DFT results

In1 P1 (under uniaxial strain of +0.75% in the [001] direction) was studied in GGA-PBEsol, where its volume equals 25.5 Å³/atom. In experiments on unstrained In1 P1 (F-43m), the volume is 25.03 Å³/atom (diffraction).
Within r²SCAN, CaF2-type NiSi$_{2}$ (under uniaxial strain of -0.75% in the [001] direction) is found to have a phonon-limited resistivity at 300 K of 11.6 μΩ cm. In experiments on unstrained NiSi2 (Fm-3m), the resistivity is 50 μΩ cm (approximate).
A15 V3Sn [Pm-3n] was studied in GGA-PBEsol, where its volume equals 14.7 Å³/atom. Experiment gives V3Sn (Pm-3n) a volume of 15.23 Å³/atom (diffraction).
RuAgPt2 [P3m1] was studied in r²SCAN, where its lowest optical phonon at the zone centre (negative if imaginary) equals 38.03 cm⁻¹.
NbRuRhCu [P4mm] was studied in GGA-PBEsol, where its density of states within about 0.2 eV of the Fermi level equals 0.420 states/eV per atom, its mean Fermi velocity equals 4.099 10⁵ m/s, its shear modulus (Hill average) equals 89.77 GPa, its Young's modulus (Hill average) equals 240.0 GPa, its elastic constant C11 equals 321.1 GPa and its elastic constant C12 equals 241.5 GPa.
Within GGA-PBEsol, fcc Ir [Fm-3m] (at 7.5 GPa) is found to have a density of states within about 0.2 eV of the Fermi level of 0.866 states/eV per atom, a mean Fermi velocity of 8.235 10⁵ m/s, a Drude plasma energy (mean over directions) of 10.94 eV and a resistivity times mean free path, ρλ (mean over directions) of 3.630 10⁻¹⁶ Ω m². In experiments on Ir (Fm-3m), the product of resistivity and mean free path is 3.8 10⁻¹⁶ Ω m² (film, 295 K, by Fuchs' model, Fuchs-Sondheimer fit of resistivity against thickness).
Within r²SCAN, C1 N1 Na1 O1 [R3m, rhombohedral] (biaxial ε$_{∥}$ = +1%, (0001) plane) is found to have a lattice constant a of 3.597 Å, a lattice constant c of 15.00 Å, a density of 1.927 g/cm³, a mean distance to the nearest neighbour of 1.507 Å, a shortest distance from N to its first shell of neighbours of 1.186 Å and a longest distance from N to its first shell of neighbours of 1.186 Å. When unstrained C1 N1 Na1 O1 (F5_1 type, R3m) is measured, the density is 1.937 g/cm³. When unstrained C1 N1 Na1 O1 (R3m) is measured, a = 3.576, c = 15.1 Å.
rock-salt SrTe [Fm-3m] (+2.4% biaxial strain in the (110) plane, other dimensions held) was studied in GLLB-SC, where its calculated smallest direct gap equals 4.081 eV. In the lab, unstrained SrTe (Fm-3m) shows a smallest direct gap of 3.6 eV (optical spectroscopy).
ordered Sn$_{0.5}$Si$_{0.5}$O$_{2}$ [I$\bar{4}$, tetragonal] was studied in GGA-PBE, where its energy of formation equals -1.91 eV/atom.
Cu1 Pt3 [P$\bar{6}$m2, hexagonal] was studied in GGA-PBE, where its energy of formation equals -0.04 eV/atom.
Within r²SCAN, D022 NbAl$_{3}$ (at 10 GPa) (remark: doubtful) is found to have a resistivity from phonons at 300 K (in the basal plane) of 16.42 μΩ cm, a resistivity from phonons at 300 K (along c) of 15.12 μΩ cm, an electron-phonon coupling constant λ of 0.048 and an electrons' mean free path at 300 K of 64.48 nm.
rock-salt ZrC [Fm-3m] was studied in GGA-PBEsol, where its calculated band gap equals 0.00 eV.
beta-cristobalite SiO$_{2}$ [I$\bar{4}$2d, tetragonal] ([001] axis strained by +2%, remaining dimensions unchanged) was studied in Vashishta (force field), where its energy relative to the unstrained cell equals 1.090 meV/atom and its uniaxial stress, positive in tension equals 1.195 GPa.
Within GGA-PBEsol, C2 Si1 Ti1 [P$\bar{4}$m2, tetragonal] (biaxial ε$_{∥}$ = -2.4%, (110) plane) is found to have a lattice constant a of 3.190 Å, a lattice constant c of 4.497 Å, a density of 3.633 g/cm³, a mean distance to the nearest neighbour of 1.927 Å, a shortest distance from C to its first shell of neighbours of 1.900 Å and a longest distance from C to its first shell of neighbours of 2.005 Å.
Within GGA-PBE, Mo5 Nb1 Pt2 [P$\bar{4}$m2, tetragonal] is found to have a density of states within about 0.2 eV of the Fermi level of 1.114 states/eV per atom.
Within r²SCAN, AlB2-type YB2 [P6/mmm] (-2.4% biaxial strain in the (0001) plane) is found to have a density of states within about 0.2 eV of the Fermi level of 0.302 states/eV per atom, a mean Fermi velocity of 6.563 10⁵ m/s, a Drude plasma energy (mean over directions) of 5.487 eV, a Drude plasma energy (in the basal plane) of 5.758 eV, a Drude plasma energy (along c) of 4.898 eV and a resistivity times mean free path, ρλ (mean over directions) of 11.07 10⁻¹⁶ Ω m².